PBEsol run on Cs2ReF6 (P-3m1) finished: density = 5.608 g/cm³, mean distance to the nearest neighbour = 2.221 Å, lattice constant a = 6.241 Å, lattice constant c = 4.969 Å, mean distance from the Cs site to its 12 nearest neighbours = 3.156 Å; vs measured: a = 6.268 Å (single crystal, 100 K, single-crystal X-ray diffraction)